CH3Cl3Te (P21/c): calculated and measured properties

Volume
- calculated, r²SCAN+rVV10: 18.41 Å³/atom
- calculated, r²SCAN+D3(BJ): 18.45 Å³/atom
- calculated, rev-vdW-DF2: 18.52 Å³/atom
- calculated, PET-MAD-S 1.6+D3(BJ) (machine-learned potential): 18.78 Å³/atom
- experiment: 18.84 Å³/atom (diffraction)